DFT results

With PET-OMat-S+D3(BJ) (machine-learned potential), we obtain for chalcopyrite CuInSe2 (+1.5% biaxial strain in the (001) plane) a lowest Γ-point phonon frequency excluding acoustic modes (imaginary reported as negative) of 48.42 cm⁻¹.

Calculations on ordered Ge0.9Si0.1 in I-4m2 (+0.75% shear strain between [100] and [001]) with GFN1-xTB (tight binding) yield a lowest Γ-point phonon frequency excluding acoustic modes (imaginary reported as negative) of 50.05 cm⁻¹.

With GGA-PBE, we obtain for Ga5PAs2Sb2 in R3m a volume of 25.6 Å3/atom.

With GGA-PBE, we obtain for scheelite-type NaO4I (at 12 GPa) (remark: without LO-TO splitting) an ω_max(Γ) of 830 cm⁻¹. In the lab, NaO4I (I41/a) at ambient pressure shows a highest zone-centre phonon of 847.3 cm⁻¹ (powder, 293 K, Raman).

With DFT-LDA, we obtain for In3Al3N4As2 in P3m1 a volume of 16.3 Å3/atom.

Calculations on ordered MoSe1.5Te0.5 in P3m1 (-0.5% biaxial strain in the (0001) plane) with PBE+D3(BJ) yield a lowest Γ-point phonon frequency excluding acoustic modes (imaginary reported as negative) of 30.80 cm⁻¹.

Calculations on Hg3S2Se in Cm with MACE-MPA-0 (machine-learned potential) yield a lowest Γ-point phonon frequency excluding acoustic modes (imaginary reported as negative) of 21.04 cm⁻¹.

With GGA-PBE, we obtain for L10 NiFe in P4/mmm (+1% uniaxial strain along [100]) a theoretical E_gap of 0.00 eV.

Calculations on Zr10Al6O in P-31m (-3.6% biaxial strain in the (11-20) plane) with PET-MAD-S 1.6 (machine-learned potential) yield a ΔE vs. the undeformed cell of 27.86 meV atom⁻¹ and an avg. in-plane stress (+ = tension) of -6.527 GPa.

Calculations on a 2D form of MoWS3Se with GGA-PBEsol yield a theoretical minimum direct band gap of 1.683 eV.

With r2SCAN meta-GGA, we obtain for Sn3Ge4Te7 in C2/m (+3% biaxial strain in the (010) plane, other dimensions held) an avg. in-plane stress (+ = tension) of 2.344 GPa.

With PBE+D3(BJ), we obtain for Sn3GeS2Se6 in P-3m1 (+1.6% biaxial strain in the (0001) plane) a volume of 24.2 Å3/atom.

With GW (G₀W₀@LDA), we obtain for TiSiO4 in Cmmm (on the lattice of SiGeO4) a theoretical E_gap of 2.98 eV.

Calculations on cubic CsO4Cl in F-43m with SevenNet-l3i5 (machine-learned potential) yield a volume of 22.0 Å3/atom. In experiments on it, the volume is 21.01 Å³/atom (diffraction).

Calculations on GaAlAsSb in P3m1 (+2% biaxial strain in the (0001) plane, other dimensions held) with PBE+D4 yield a ΔE vs. the undeformed cell of 9.147 meV atom⁻¹ and an avg. in-plane stress (+ = tension) of 2.811 GPa.

With GGA-PBE, we obtain for PbFI in P4/nmm (remark: doubtful) a lattice constant c of 10.09 angstrom. When PbFI (P4/nmm) is measured, a = 4.235, c = 8.81 Å (PbFCl type).

Calculations on Ga3P2As in P3m1 (on the lattice of In3P2As) with GGA-PBE yield an incompressibility of 18 GPa.

Calculations on RhCo in P3m1 (-1.2% biaxial strain in the (0001) plane) with rSCAN yield a net magnetization of 1.16 Bohr magnetons per atom.

Calculations on fcc Tl (+3% shear strain between [001] and [110]) with rSCAN yield a D(E) averaged from about 0.2 eV below to about 0.2 eV above EF of 0.513 states/eV per atom and an avg. Fermi velocity vF of 12.13 10⁵ m/s.

Calculations on CuFeW2O8 in C2/c with PBE+U yield a net magnetization of 0.42 Bohr magnetons per atom.

With revTPSS, we obtain for Ti5Al2C3 MAX phase (+1.5% biaxial strain in the (0001) plane) a D(E) averaged from about 0.2 eV below to about 0.2 eV above EF of 0.309 states/eV per atom.

With HSE06+D3(BJ), we obtain for ordered InP0.5As0.5 in P3m1 a theoretical minimum direct band gap of 0.908 eV.

With r2SCAN meta-GGA, we obtain for PtCu in P-6m2 a volume of 13.7 Å3/atom.

Calculations on AlGa2P2As in Imm2 with revPBE yield a formation energy from the elements of -0.46 eV atom⁻¹.

Calculations on GaAl2As2P in Cm (+3.6% uniaxial strain along [100]) with AM05 (remark: doubtful: it includes the strain energy of another functional's geometry) yield a ΔE vs. the undeformed cell of 16.42 meV atom⁻¹.

With GGA-PBE, we obtain for zinc-blende ScN an ε∞ (isotropic average) of 6.646. In experiments on ScN (Fm-3m), the electronic permittivity is 8.3 (film, spectroscopic ellipsometry).

With LAK, we obtain for CaPbZr2O6 in P4mm (remark: doubtful: it includes the strain energy of another functional's geometry) a formation energy from the elements of -3.17 eV atom⁻¹.

Calculations on HfPtSi2 in Pmmm (on the lattice of TiPtSi2) with AM05 yield a D(E) averaged from about 0.2 eV below to about 0.2 eV above EF of 0.436 states/eV per atom and an avg. Fermi velocity vF of 5.828 10⁵ m/s.

With GGA-PBE, we obtain for Y10MnCd3 in P63/mmc a volume of 28.1 Å3/atom.

With LAK, we obtain for KYSn2O6 in Amm2 a formation energy from the elements of -2.41 eV atom⁻¹.

With GGA-PBEsol, we obtain for TiTa in Cmmm (+3% uniaxial strain along [100], other dimensions held) a D(E) averaged from about 0.2 eV below to about 0.2 eV above EF of 1.827 states/eV per atom, an avg. Fermi velocity vF of 3.482 10⁵ m/s, a ΔE vs. the undeformed cell of 8.644 meV atom⁻¹ and an applied uniaxial stress (σ > 0 for tension) of 5.399 GPa.

With GGA-PBE, we obtain for Ti2RuFe in P4/mmm an avg. Fermi velocity vF of 3.528 10⁵ m/s.